DFT results

crystal & space group & system & experiment & theory & remark & result \\
\hline
Sb$_4$Se$_4$TeS & P2/m & - & - & r²SCAN+D3(BJ) & - & calculated energy gap 0.27 eV \\
Mg$_2$LaZn$_2$ & I4/mmm & - & - & vdW-DF2 & doubtful: the differences between the cells may be largely numerical noise or rounding & lowest q = 0 optical phonon frequency ν$_{opt}$ (minus sign if imaginary) 94.95 1/cm \\
Zr₂SSeTe₂ & Imm2 & - & - & LDA & - & N(E) within ~0.2 eV of E$_F$ 0.228 states/eV per atom \\
AgHgSbO$_4$ & I$\bar{4}$ & - & - & r²SCAN & - & atomic volume 17.0 Å^3/atom \\
Ba$_4$SrTe$_5$ & R$\bar{3}$m & +2.4% strain applied along the [0001] axis & - & B3PW91 & - & calculated smallest direct gap 3.210 eV \\
SrMgIn$_2$ & Fm$\bar{3}$m & - & - & LDA & - & atomic volume 25.6 Å^3/atom \\
cubic Sr2Si & Fm-3m & +1.6% biaxial strain in the (001) plane, other dimensions held & - & GGA-PBEsol & - & E$_{strain}$ 3.702 meV per atom; avg. in-plane stress (+ = tension) 1.227 GPa \\
ZnWO$_4$ & I4$_1$/a & - & ZnWO4 (P2/c): refractive index 2.2 & AM05 & - & ⟨ε$_∞$⟩ 5.066; long-wavelength refractive index n$_∞$ averaged over polarisation directions 2.251; Δn (n$_e$ − n$_o$) -0.142 \\
CaCu$_2$P$_2$ & I4/mmm & - & - & HSE & - & N(E) within ~0.2 eV of E$_F$ 0.123 states/eV per atom \\
Ga4Al2As5Sb & P3m1 & - & - & GFN1-xTB (tight binding) & without LO-TO splitting & maximum zone-center phonon frequency (no LO-TO splitting) 377 1/cm \\
CaY$_2$InN & P4/mmm & - & - & rSCAN & - & atomic volume 22.5 Å^3/atom \\
MgZrNi$_2$ & P4/mmm & - & - & r²SCAN & - & electrical resistivity at 300 K 18.1 μΩ-cm \\
TiAgCl$_6$ & P$\bar{1}$ & - & - & GGA-PBEsol & - & enthalpy of formation -1.10 eV per atom \\
Ti$_2$ZrVGe$_2$ & P$\bar{4}$m2 & - & - & RPA@r²SCAN & doubtful: it includes the strain energy of another functional's geometry & formation energy referenced to the P4/nmm phases of TiVGe and TiZrGe 31.14 meV per atom \\
TiTaCo$_2$Si$_2$ & Amm2 & -3.6% isotropic strain within the (010) plane & - & GGA-PBEsol & - & atomic volume 12.7 Å^3/atom \\
MgCd$_2$Zn$_2$Se$_5$ & I$\bar{4}$m2 & lattice parameters set to MgHg$_2$Zn$_2$Se$_5$ values & - & r²SCAN & - & calculated smallest direct gap 1.540 eV \\
Ga$_5$AlSb$_5$As & P3m1 & - & - & r²SCAN+rVV10 & doubtful: the gap is so narrow that the bands may be inverted & harmonic mean of the directional hole effective masses 0.109 m_0 \\
MgCd2HgTe4 & I-42m & - & - & GGA-PBEsol & - & Debye temperature from elastic wave velocities 155.9 K \\
Na2YAgI6 & R3 & - & - & GGA-PBEsol & - & CBM effective mass 1.17 m_0 \\
BaTe3 & Cmcm & - & - & r²SCAN & doubtful: the gap is so narrow that the bands may be crossed or inverted & calculated energy gap 0.10 eV \\
Ta$_2$NbN$_3$ & P$\bar{6}$2c & - & - & r²SCAN+SOC & - & calculated energy gap 0.00 eV \\
V$_4$AuSiC$_2$ & P$\bar{6}$m2 & - & - & GGA-PBEsol & - & atomic volume 11.6 Å^3/atom \\
CuGaO2 & Pna21 & - & CuGaO2 (rhombohedral delafossite, R-3m): highest zone-centre phonon 729 cm⁻¹ (Raman spectroscopy) & r²SCAN & without LO-TO splitting & maximum zone-center phonon frequency (no LO-TO splitting) 714 1/cm \\
LaRhNiGa$_2$ & I$\bar{4}$m2 & - & - & PET-OMat-S (machine-learned potential) & - & bulk elastic modulus 96 GPa \\
Mg$_4$HgO$_5$ & C2/m & - & - & HSE & doubtful: it includes the strain energy of another functional's geometry & enthalpy of formation -2.20 eV per atom \\
AuCu$_4$ & I4/m & - & - & r²SCAN+SOC & - & N(E) within ~0.2 eV of E$_F$ 0.285 states/eV per atom \\
Ta$_3$MoO$_6$ & R3 & - & - & GGA-PBEsol & - & N(E) within ~0.2 eV of E$_F$ 0.553 states/eV per atom \\
MgBeZn$_2$S$_4$ & R3m & - & - & PET-OMAD-S (machine-learned potential) & - & elastic stiffness coefficient c$_{44}$ 25.38 GPa; Poisson's ratio from the Hill-averaged bulk and shear moduli 0.313; polycrystalline longitudinal sound velocity 5.933 km/s; v$_t$ (polycrystal) 3.098 km/s; Debye temperature from elastic wave velocities 388.6 K \\
Fe$_4$Ir & I4/m & +1% strain applied along the [110] axis & - & r²SCAN & - & calculated energy gap 0.00 eV \\
AlB$_7$N$_8$ & P3m1 & -0.5% isotropic strain within the (0001) plane & - & RS-DDH & - & calculated energy gap 4.85 eV \\
AlB2-type MgB2 & P6/mmm & +1.5% shear strain between [1-100] and [11-20] & - & WC & without LO-TO splitting & maximum zone-center phonon frequency (no LO-TO splitting) 683 1/cm \\
SrCaSb$_4$ & P$\bar{1}$ & - & - & GGA-PBEsol & - & bulk elastic modulus 34 GPa \\